First-principles data

Crystal & Space group & experimental value & Method & Remark & Result \\
\hline
Ni₂SiO₄ (nickel orthosilicate) & Pnma & ordered moment = 2.08 μB (for Ni, 2 K, neutron powder diffraction) & r2SCAN & - & largest atomic moment 1.67 μB; magnetisation 0.00 T; lead of parallel spins over the best other order -7 meV per magnetic atom \\
KPtSe₂ & I4/mmm & - & r2SCAN+rVV10 & the magnetic order is undecided & largest atomic moment 0.13 μB; magnetisation 0.05 T; size of the spin polarisation at Fermi level 31 %; lead of parallel spins over the best other order 2 meV per magnetic atom \\
TlCrGeSeS3 & P21/m & - & r2SCAN & the magnetic order is undecided & largest atomic moment 2.74 μB; magnetisation 0.22 T; lead of parallel spins over the best other order 1 meV per magnetic atom \\
Co10Te3 & P63/mmc & - & r2SCAN & - & largest atomic moment 2.09 μB; magnetisation 1.15 T; size of the spin polarisation at Fermi level 49 %; lead of parallel spins over the best other order 29 meV per magnetic atom \\
Co3Ir2Ga4Al & C2/m & - & r2SCAN & - & largest atomic moment 0.93 μB; magnetisation 0.00 T; size of the spin polarisation at Fermi level 0.00 %; lead of parallel spins over the best other order -27 meV per magnetic atom \\
KBa5Sc4Sn4 & P4/mmm & - & r2SCAN+rVV10 & - & largest atomic moment 0.39 μB; magnetisation 0.06 T; size of the spin polarisation at Fermi level 62 %; lead of parallel spins over the best other order 9 meV per magnetic atom \\
Rb₈Mo₃O₁₂(AsO₄) & P1̄ & - & r2SCAN+U & the magnetic order is undecided & largest atomic moment 0.47 μB; magnetisation 0.02 T; lead of parallel spins over the best other order 0.0 meV per magnetic atom \\
Ba2Nd2Bi3 & R-3m & - & r2SCAN+rVV10 & 4f moments left out; the magnetic order is undecided & largest atomic moment 0.06 μB; magnetisation 0.04 T; size of the spin polarisation at Fermi level 39 % \\
Cs₂₀ReAs₃S₁₆F₈ & Amm2 & - & r2SCAN & the magnetic order is undecided & largest atomic moment 0.90 μB; magnetisation 0.01 T; lead of parallel spins over the best other order 0.0 meV per magnetic atom \\
KSr₁₅Ir₈Ta₈O₄₈ & R3 & - & r2SCAN & the magnetic order is undecided & largest atomic moment 0.36 μB; magnetisation 0.01 T; lead of parallel spins over the best other order 0.0 meV per magnetic atom \\
Ti3NbCd2AlPbC2 & R-3m & - & r2SCAN+rVV10 & - & largest atomic moment 0.11 μB; magnetisation 0.02 T; size of the spin polarisation at Fermi level 7 %; lead of parallel spins over the best other order 9 meV per magnetic atom \\
Fe3Sn7 & Im-3m & - & r2SCAN & - & largest atomic moment 2.58 μB; magnetisation 0.00 T; size of the spin polarisation at Fermi level 0.00 %; lead of parallel spins over the best other order -29 meV per magnetic atom \\
Co₁₂Ni₁₂IrAu₈ & P3̄ & - & r2SCAN & the magnetic order is undecided & largest atomic moment 1.99 μB; magnetisation 0.87 T; size of the spin polarisation at Fermi level 54 %; lead of parallel spins over the best other order 0.0 meV per magnetic atom \\
ScFe₃Si₂ & P6/mmm & - & r2SCAN & - & largest atomic moment 2.21 μB; magnetisation 0.00 T; size of the spin polarisation at Fermi level 0.00 %; lead of parallel spins over the best other order -81 meV per magnetic atom \\
Sr4IrO6 & R-3c & - & r2SCAN+rVV10 & the magnetic order is undecided & largest atomic moment 0.47 μB; magnetisation 0.07 T; lead of parallel spins over the best other order 0.0 meV per magnetic atom \\
Tl2VF4 & I4/mmm & - & r2SCAN+U & - & largest atomic moment 2.25 μB; magnetisation 0.00 T; lead of parallel spins over the best other order -19 meV per magnetic atom \\